First-principles data

r2SCAN+rVV10 predicts that Sr(NO3)2 (Pa-3) has a V/N of 13 A^3/atom. Experiment gives it a volume of 13.29 Å³/atom (173 K, diffraction).
HSE06 predicts that orthorhombic FeO₃Y (remark: of the electrons alone, at long wavelengths) has a refractive index n of 2.23 and a Δn of 0.0506. Experimentally, it has a size of the birefringence of 0.034 (single crystal, n_a - n_b, light along c, wavelengths 1100-1800 nm; later compensator data somewhat smaller, polarization rotation spectrum).